Calculated properties

Compound & Symmetry & System & lab value & Method & Calculated VBM–CBM gap [eV] \\
\hline
AsK₄SbZn & R3m & - & - & HSE06@PBE & 1.27 \\
Al₄SSe₂Te & P3m1 & shear strain of +2.25% between the [1-100] and [0001] directions & - & HSEsol & 1.22 \\
defect chalcopyrite Al₂CdS₄ & I-4 & - & band gap = 3.82 eV (single crystal, 295 K, transmittance and reflectance) & HSE06@PBE & 4.00 \\
RuCoGeSi & Pmn21 & - & - & vdW-DF-cx & 0.00 \\
InO₃Sc & R3c & (10-10) in-plane biaxial strain of +1%, no out-of-plane cell relaxation & - & HSEsol & 4.20 \\
anatase O₂Ti & I4₁/amd & under 10 GPa & O2Ti (I41/amd) at ambient pressure: band gap = 3.4 eV & GGA-PBE & 2.02 \\
CsI₃Pb & P4/mbm & - & - & HSE06@PBE & 1.88 \\
Hf₃N₄O₆Zr₃ & Cm & - & - & HSE06@PBE & 4.24 \\
BrZr & R-3m & +0.8% equibiaxial strain in (0001) & - & PBE+D3(BJ) & 0.00 \\
Al₆NbNi₂Ti₃ & P2/m & - & - & GGA-PBEsol & 0.00 \\
CuS₂Sb & Pnma & - & band gap = 1.5 eV (approximate) & HSE & 1.50 \\
DyY & P-6m2 & - & - & LDA & 0.00 \\